Computed values

## Na2BaOsH6 (F-43m)
r²SCAN, of the electrons alone, at long wavelengths results
refractive index n: 2.051
birefringence: 0.000

## Ba2Sr2Ti3GeO12 (R-3m)
r²SCAN, of the electrons alone results
refractive index n: 2.316
birefringence: 0.016

## PbGeS3 (Pnma)
r²SCAN, of the electrons alone, at long wavelengths results
refractive index n: 3.170
birefringence: 0.311

## MgAl2O4 (R32)
r²SCAN, of the electrons alone, at long wavelengths results
refractive index n: 1.506
birefringence: 0.035
measured: MgAl2O4 (spinel, Fd-3m): refractive index 1.715 (typical value, natural gem)

## RaAgCoF6 (F-43m)
r²SCAN+U, of the electrons alone, at long wavelengths results
refractive index n: 1.649
birefringence: 0.000

## NdV2O6(IO3) (Pbcm)
r²SCAN, of the electrons alone, at long wavelengths results
refractive index n: 2.054
birefringence: 0.112

## Na2ThTi3O9 (P-3c1)
r²SCAN, of the electrons alone, at long wavelengths results
refractive index n: 2.376
birefringence: 0.055

## CeHf2O6 (Pca21)
r²SCAN, of the electrons alone, at long wavelengths results
refractive index n: 2.333
birefringence: 0.032

## Rb2SbF5 (Cmcm)
r²SCAN, of the electrons alone, at long wavelengths results
refractive index n: 1.524
birefringence: 0.052

## double perovskite La2MgTiO6
r²SCAN, of the electrons alone, at long wavelengths results
refractive index n: 2.252
birefringence: 0.063

## LiLa2SbO6 (P21/c)
r²SCAN, of the electrons alone, at long wavelengths results
refractive index n: 2.036
birefringence: 0.036

## tetragonal BiOBr
r²SCAN, of the electrons alone, at long wavelengths results
refractive index n: 2.387
birefringence: 0.427
measured: BiOBr (layered BiOBr, P4/nmm): refractive index 2.2 (nanostructure, at 1550 nm, in the basal plane, spectral ellipsometry)

## Cu3NbTeSe3 (R3m)
r²SCAN, of the electrons alone results
refractive index n: 2.731
birefringence: 0.049

## vuagnatite (CaAlSiO4(OH))
r²SCAN, of the electrons alone, at long wavelengths results
refractive index n: 1.730
birefringence: 0.022

## MgTiO(PO4)F (P212121)
PBEsol, of the electrons alone, at long wavelengths results
refractive index n: 1.976
birefringence: 0.180

## Na11Li(PO4)4 (P-421c)
r²SCAN, of the electrons alone, at long wavelengths results
refractive index n: 1.516
birefringence: 0.005